First-principles data

Bi7Br3 (C2/m), pressure: 3 GPa
functional: revPBE
theoretical electronic band gap: 0.00 eV

Te (Pm-3m), pressure: 4 GPa
functional: AM05
theoretical electronic band gap: 0.00 eV
experiment: Te (hexagonal, P3121) at ambient pressure: band gap 0.33 eV

KNbO3 (Amm2), +2% biaxial strain in the (100) plane
functional: GW (G₀W₀@LDA)
theoretical electronic band gap: 3.83 eV

ordered LaAl0.5Ga0.5Se3 (P4/mmm)
functional: AM05
theoretical electronic band gap: 0.00 eV

GaSc2N3 (P-3m1)
functional: LAK
theoretical electronic band gap: 1.43 eV

ZnTiO3 (Pna21), +3% biaxial strain in the (001) plane, other dimensions held
functional: HSEsol
theoretical electronic band gap: 4.41 eV
experiment: unstrained ZnTiO3 (R-3): band gap 3.1 eV

Si2COS (Cc)
functional: PBE0@PBE
theoretical electronic band gap: 4.49 eV

InS, sheet
functional: HSE06+D3(BJ)-ATM
theoretical electronic band gap: 2.85 eV

ordered HgS0.25Se0.25Te0.5 (Pmm2)
functional: HSE06 hybrid DFT
theoretical electronic band gap: 0.00 eV

AlB3N4 (P-6m2)
functional: rev-vdW-DF2
theoretical electronic band gap: 2.37 eV

Nb2O5 (P2/m), -3% uniaxial strain along [010]
functional: HSE06@PBE
theoretical electronic band gap: 3.83 eV
experiment: unstrained Nb2O5 (monoclinic, P2/m): band gap 3.1 eV (powder, diffuse reflectance spectroscopy)

delafossite AlCuO2 (R-3m), biaxial ε∥ = -1.6%, (0001) plane
functional: r2SCAN meta-GGA
theoretical electronic band gap: 2.24 eV

ordered Ge0.125Si0.875 (Pm), +3% shear, axes [010] and [100]
functional: PBE0@PBE
theoretical electronic band gap: 1.44 eV

WZ InP
functional: SCAN
theoretical electronic band gap: 1.04 eV
experiment: InP (P63mc): band gap 1.42 eV (nanostructure, 300 K, photoluminescence)

ReO3-type WO3
functional: HSE06@PBE
theoretical electronic band gap: 2.13 eV
experiment: WO3 (monoclinic I (γ-WO3), P21/c): band gap 2.71 eV (powder, quasi-cubic crystals, mixed {002}, {200}, {020} facets)

WTiAl10 (P312), -3% uniaxial strain along [0001]
functional: WC
theoretical electronic band gap: 0.00 eV

ZrW2S6 (P3m1), biaxial ε∥ = -0.5%, (0001) plane
functional: DFT-LDA
theoretical electronic band gap: 0.00 eV

CuTi (R-3m), lattice fixed to that of TiAl
functional: r2SCAN meta-GGA
theoretical electronic band gap: 0.00 eV

PbCu2O2 (C2/c), biaxial ε∥ = -0.75%, (001) plane
functional: revPBE+D3(BJ)
theoretical electronic band gap: 0.60 eV
experiment: unstrained PbCu2O2 (C2/c): band gap 1.7 eV (powder, optical measurement)

HfPbLa2O6 (R-3)
functional: HSEsol
theoretical electronic band gap: 3.55 eV

ordered Ge0.75Sn0.25O2 (Immm)
functional: DFT (PBEsol)
theoretical electronic band gap: 1.18 eV

AlLaO3 (P3m1)
functional: GW (G₀W₀@PBE)
theoretical electronic band gap: 3.15 eV
experiment: AlLaO3 (perovskite): band gap 5.6 eV (d-state bandgap)

PbBr2 (P42/mnm)
functional: HSE06@PBE
theoretical electronic band gap: 3.17 eV
experiment: PbBr2 (Pnma): optical gap 3.97 eV (8 K, polarized reflectance)

Ba2TiSnO6 (Fm-3m), +0.8% biaxial strain in the (001) plane
functional: DFT (PBEsol)
theoretical electronic band gap: 2.88 eV

ZnZr2 (I4/mmm)
functional: DFT (PBE)
theoretical electronic band gap: 0.00 eV

ordered Hf0.25Ti0.25Zr0.5O2 (P-1), biaxial ε∥ = +3%, (001) plane
functional: DFT (PBEsol)
theoretical electronic band gap: 2.43 eV

Pd4SnTe5Se5 (P3m1), -1.5% uniaxial deformation along [1-100]
functional: rev-vdW-DF2
theoretical electronic band gap: 0.00 eV

ZnScInO4 (R3m)
functional: HSEsol
theoretical electronic band gap: 3.41 eV

Bi2BaTe4, sheet
functional: DFT (PBE)
theoretical electronic band gap: 1.12 eV

ordered InP0.2As0.8 (I-4), biaxial ε∥ = +2%, (001) plane
functional: DFT (PBEsol)
theoretical electronic band gap: 0.00 eV

Bi2PbTe4, sheet
functional: HSE03
theoretical electronic band gap: 1.26 eV

Sb2S3 (R-3m), +2.4% biaxial strain in the (0001) plane, other dimensions held
functional: HSE06 hybrid DFT
theoretical electronic band gap: 0.66 eV
experiment: unstrained Sb2S3 (orthorhombic, Pnma): band gap 1.72 eV (298 K, direct)